Simulation summary

* Ba6CdBiSb (space group No. 174): SevenNet-0 (machine-learned potential) lowest optical phonon at the zone centre (negative if imaginary) 31.14 cm⁻¹
* Ba2ZnO3 (space group P-3m1): rMS-RPBEl hole mass (harmonic mean over directions) 1.008 m_e
* C7H11NO5 (space group No. 2), -1% uniaxial strain along [010]: rVV10 volume 8.7 Å³ per atom [measured: unstrained C7H11NO5 (P-1): volume = 9.05 Å³/atom (295 K, diffraction)]
* 1T-zirconium ditelluride, +3.6% shear strain between [11-20] and [1-100]: DFT-LDA density of states within about 0.2 eV of the Fermi level 0.327 states/eV per atom, mean Fermi velocity 4.404 10⁵ m/s
* CS14 (space group No. 166), at 6 GPa: rVV10 (remark: without LO-TO splitting) highest zone-center phonon frequency 1488 cm⁻¹
* Rb2MgMnF6 (space group P4/mmm), +1.5% biaxial strain in the (001) plane: HSE06 hybrid DFT (remark: not the ground state) volume 14.8 Å³ per atom
* gamma''-NbNi3 (space group I4/mmm), -1% uniaxial strain along [001]: r2SCAN meta-GGA lattice constant a 3.618 Å, lattice constant c 7.344 Å, density 9.294 g/cm³, mean distance to the nearest neighbour 2.558 Å, shortest distance from Ni to its first shell of neighbours 2.558 Å, longest distance from Ni to its first shell of neighbours 2.577 Å [measured: unstrained NbNi3 (γ'' (body-centred tetragonal), I4/mmm): a = 3.624, c = 7.406 Å]
* CsMg3CdP3 (space group No. 25): MACE-MPA-0 (machine-learned potential) formation energy -0.54 eV per atom